Within SevenNet-0 (machine-learned potential), Li2CdSi in No. 225 is found to have a cell volume per atom of 15.9 Å³ per atom.
Within vdW-DF2, YSc2SnC in No. 123 is found to have a cell volume per atom of 21.4 Å³ per atom.
Ag2CuAlSe4 in No. 82 was studied in PBEsol, where its cell volume per atom equals 23.2 Å³ per atom.
RhNiZnGa in No. 216 was studied in MACE-MPA-0 (machine-learned potential), where its cell volume per atom equals 13.2 Å³ per atom.
CFN in No. 107 (at 2 GPa) was studied in PET-OMAD-S+D3(BJ) (machine-learned potential), where its cell volume per atom equals 14.2 Å³ per atom.
Within PET-MAD-S 1.6 (machine-learned potential), LiScPdGe in No. 215 (-1.5% biaxial strain in the (111) plane) is found to have a cell volume per atom of 15.9 Å³ per atom.
Sr4WSnO8 in No. 123 (+1.5% uniaxial strain along [100]) was studied in PBEsol, where its cell volume per atom equals 14.5 Å³ per atom.
Within PET-OMat-S (machine-learned potential), NiPd2CuSn2 in No. 71 is found to have a cell volume per atom of 16.8 Å³ per atom.
Within r2SCAN, Ta3CoBi in P21/m is found to have a cell volume per atom of 18.5 Å³ per atom.
SO2 in P21 (at 1 GPa) was studied in HSE06+D3, where its cell volume per atom equals 17.4 Å³ per atom. In the lab, SO2 (Aea2) at ambient pressure shows a volume of 18.45 Å³/atom (143 K, diffraction).
Cs2TcFCl5 in I4mm was studied in SevenNet-0 (machine-learned potential), where its cell volume per atom equals 31.5 Å³ per atom.
Within r2SCAN, PtAgCuAl in No. 47 is found to have a cell volume per atom of 14.4 Å³ per atom.
Within MS0, MgLi2SiS2Se2 in No. 5 is found to have a cell volume per atom of 21.4 Å³ per atom.
Within optPBE-vdW, La4OsRhFe2Si8 in No. 8 (+1.5% biaxial strain in the (001) plane) is found to have a cell volume per atom of 19.3 Å³ per atom.
C4H5NO4Se in No. 2 was studied in rVV10, where its cell volume per atom equals 10.5 Å³ per atom.
Within PBEsol, Co5Si in P-3m1 is found to have a cell volume per atom of 10.4 Å³ per atom.
ScLu2TaO7 in Cmcm was studied in r2SCAN, where its cell volume per atom equals 12.4 Å³ per atom.
Within r2SCAN, cesium hexafluorostannate (Cs2SnF6) in No. 225 is found to have a cell volume per atom of 21.1 Å³ per atom.
TlSe-type InGaTe2 in No. 140 was studied in PET-MAD-S 1.6 (machine-learned potential), where its cell volume per atom equals 30.8 Å³ per atom.
Within PET-OMAD-S (machine-learned potential), Lu3Rh2Pt in P4/mmm is found to have a cell volume per atom of 18.5 Å³ per atom.
Mo4IrCoSi2 in No. 115 was studied in LDA, where its cell volume per atom equals 13.4 Å³ per atom.
C3Se8 in No. 2 was studied in rVV10, where its cell volume per atom equals 23.8 Å³ per atom.
Within MACE-MPA-0 (machine-learned potential), GeSiO4 in No. 113 (-0.8% biaxial strain in the (100) plane) is found to have a cell volume per atom of 8.8 Å³ per atom.
Within SOGGA, zinc metasilicate ilmenite (+3.6% uniaxial strain along [0001]) is found to have a cell volume per atom of 9.2 Å³ per atom. Measurements on unstrained ZnSiO3 (C2/c) find a volume of 11.05 Å³/atom (diffraction).